DFT results

## W2Mo5CrN8 in Pm, ε_[010] = -1%, uniaxial
DFT-PBEsol results
lattice constant a: 4.907 angstrom
cell length b: 2.792 angstrom
cell parameter along the c axis: 11.24 angstrom
volumetric mass density: 10.91 g cm⁻³
mean nearest-neighbor separation: 2.121 angstrom
shortest Mo–neighbor distance in the first coordination shell: 2.097 angstrom

## monoclinic BaBiO3 in C2/m, +3% (100) biaxial strain
DFT-PBE results
lattice constant a: 10.75 angstrom
cell length b: 6.400 angstrom
cell parameter along the c axis: 6.451 angstrom
volumetric mass density: 7.365 g cm⁻³
mean nearest-neighbor separation: 2.308 angstrom
shortest O–neighbor distance in the first coordination shell: 2.142 angstrom
measured: BaBiO3 (monoclinic distorted perovskite, C2/m): a = 6.182, b = 6.136, c = 8.663 Å (ceramic, 300 K, X-ray powder diffraction, on the paper's own axes); unstrained BaBiO3 (orthorhombic): density = 7.88 g/cm³

## Fe2AlB2 in Cmmm, -1.6% (001) biaxial strain
MACE-MPA-0 (machine-learned potential) results
average volume per atom: 8.5 Å³/atom
measured: unstrained Fe2AlB2 (Cmmm): volume = 9.28 Å³/atom (diffraction)

## Mg4TiSnO8 in P2/m
MACE-MPA-0+D3(BJ) (machine-learned potential) results
polycrystalline shear modulus in the Voigt-Reuss-Hill approximation: 90.19 GPa
VRH Young's modulus: 225.2 GPa
polycrystalline Poisson's ratio ν (Hill average): 0.249
longitudinal sound speed in the polycrystalline material: 7.920 km s⁻¹
S-wave velocity of the polycrystalline material: 4.580 km s⁻¹
Debye temperature (elastic): 684.6 K

## K4PtPdF12 in R-3m
PET-MAD-S 1.6 (machine-learned potential) results
elastic constant C44: 12.11 GPa

## CuScO2 in P63/mmc, on the lattice of CuGaO2
DFT-PBE results
mean nearest-neighbor separation: 1.871 angstrom
avg. NN distance at the Sc site (6 neighbors): 2.052 angstrom

## GeSiO4 in Cmmm
rigid-ion Morse (force field) results
lowest zone-center optical phonon frequency (negative if imaginary): 189.3 cm^-1

## Hf2NbMoN4 in P-6m2
PET-OMAD-S (machine-learned potential) results
bulk modulus B_0: 275 GPa

## Rb3TaNb2O9 in Cm
PBE0@PBE results
calculated E_g: 4.76 eV

## InGa3Al2N6 in R3, +3% (0001) biaxial strain, out-of-plane dimension fixed
DFT-PBEsol results
mean nearest-neighbor separation: 1.967 angstrom
shortest Ga–neighbor distance in the first coordination shell: 1.981 angstrom
distance from gallium to the furthest atom in its first coordination sphere: 2.041 angstrom

## W3Re in Pm-3n
DFT-PBEsol results
density of states within about 0.2 eV of the Fermi energy: 0.842 states/eV per atom

## NbTiS4, 2D sheet, keeping the NbWS4 lattice
DFT-PBE results
lowest zone-center optical phonon frequency (negative if imaginary): 90.73 cm^-1

## Hf2NbTiO8 in P-4m2
r2SCAN+rVV10 results
calculated E_g: 0.00 eV

## LiScS2 in P3m1, +2% (0001) biaxial strain, out-of-plane dimension fixed
SevenNet-0+D3(BJ) (machine-learned potential) results
strain energy per atom: 5.075 meV/atom
half-trace of the in-plane stress tensor (compression negative): 1.931 GPa

## ordered Ta0.5Nb0.5P in Pmm2, ε_[010] = +0.8%, uniaxial
PET-MAD-S 1.6 (machine-learned potential) results
average volume per atom: 15.9 Å³/atom

## GaB3P4 in P-43m
PBE+D3(BJ) results
average volume per atom: 13.6 Å³/atom

## ordered Mg0.5Zn0.5O in P3m1, ε_[0001] = +1.6%, uniaxial
DFT (LDA) results
average volume per atom: 11.6 Å³/atom

## Hf2ZrS6 in C2/m
PBE0@PBE results
calculated E_g: 2.35 eV

## VHf2Se6 in P-3m1
rev-vdW-DF2 results
average volume per atom: 23.2 Å³/atom

## TiSiC2 in P3m1, +3% uniaxial strain along [1-100]
PET-OMAD-S (machine-learned potential) results
average volume per atom: 11.8 Å³/atom

## rutile TiO2 in P42/mnm, -3% biaxial strain in the (001) plane, other dimensions held
GW (G0W0 from PBE) results
calculated E_g: 3.30 eV
measured: unstrained TiO2 (rutile, P42/mnm): band gap = 3.0 eV

## K2AgF4 in Cmmm
DFT-PBE results
E_f: -1.98 eV atom⁻¹

## In4BP5 in Cm, -1% biaxial strain in the (001) plane
DFT (r2SCAN) results
direction-averaged hole mass m_h (harmonic mean): 0.173 m_0
strain energy per atom: 1.964 meV/atom
half-trace of the in-plane stress tensor (compression negative): -1.343 GPa

## MnFePtNi in Pmm2
MACE-MPA-0 (machine-learned potential) results
bulk modulus B_0: 173 GPa

## HfW2N3 in P-3m1
DFT (LDA) results
remark: doubtful: it includes the strain energy of another functional's geometry
E_f: -0.88 eV atom⁻¹

## GaP in R-3m, -0.5% (11-20) biaxial strain
DFT (r2SCAN) results
strain energy per atom: 0.613 meV/atom
half-trace of the in-plane stress tensor (compression negative): -0.974 GPa

## ordered Mg0.75Zn0.25O in Cmmm
DFT-PBE results
bulk modulus B_0: 156 GPa

## Na3As in Fm-3m
GW (G0W0 from PBE) results
calculated direct band gap: 0.673 eV

## LiAsO3 in R-3c, +1% (0001) biaxial strain
RPBE results
calculated E_g: 2.56 eV

## NbW2 in I4/mmm, -1.6% (001) biaxial strain
DFT (r2SCAN) results
density of states within about 0.2 eV of the Fermi energy: 0.404 states/eV per atom

## AlB2N3 in Cm
HSE06@PBE results
calculated direct band gap: 4.832 eV

## Sc3GaC in Pm-3m
rev-vdW-DF2 results
E_f: -0.75 eV atom⁻¹